With HSE06, we obtain for indium(I) selenide (space group Fmm2, orthorhombic) (at 3 gigapascals) a calculated Eg of 0.00 eV. With r²SCAN, we obtain for AgCuCoSn (space group Pmmm) a formation energy per atom of 0.28 eV atom⁻¹. Calculations on Ag1 Li5 Se4 (space group C2/m, monoclinic) with PBEsol+D3 yield a density of states within about 0.2 eV of the Fermi energy of 0.155 states/eV per atom. Calculations on C3 Ta1 W2 Zr1 (space group R3m, rhombohedral) with r²SCAN yield an average volume per atom of 12.3 A^3/atom. Calculations on Cu4 Sc1 Zr3 (space group I4/mmm, tetragonal) (I4/mmm-ordered, unlike-pair fraction 42%) with PBEsol yield an average volume per atom of 16.7 A^3/atom. Calculations on Mg3Pt2In2 (space group R-3m) with MACE-MPA-0 (machine-learned potential) (remark: without LO-TO splitting) yield a highest phonon wavenumber at q = 0 (without LO–TO splitting) of 290 cm⁻¹. Calculations on TiMnPtTl (space group F-43m) with TASK (remark: doubtful) yield a density of states within about 0.2 eV of the Fermi energy of 0.990 states/eV per atom, a mean magnitude of the group velocity on the Fermi surface of 3.204 10⁵ m/s, a spin polarization ratio near the Fermi energy of -64.84 % and a maximum spin magnetic moment on a single atom of 4.016 μ_B. With optPBE-vdW, we obtain for Mn2Al (space group I4/mmm) (-0.5% biaxial strain in the (110) plane) an average volume per atom of 11.5 A^3/atom. Calculations on Ba1 Cu2 P2 (space group P4/nmm, tetragonal) with r2SCAN-L yield a calculated Eg of 0.00 eV. Experiment gives unstrained Au3 In1 (Pmmn) a volume of 17.98 Å³/atom (diffraction). With PBEsol, we obtain for Au3 In1 (space group Pmmn, orthorhombic) (biaxial ε∥ = +0.75%, (001) plane) an average volume per atom of 18.0 A^3/atom. With HSE06+D3(BJ), we obtain for W2VS5Te (space group P3m1) a calculated Eg of 0.00 eV. Calculations on C7H4BrNS (space group P21) (at 4.5 GPa) with evGW0@r2SCAN yield a calculated minimum direct energy gap of 3.991 eV.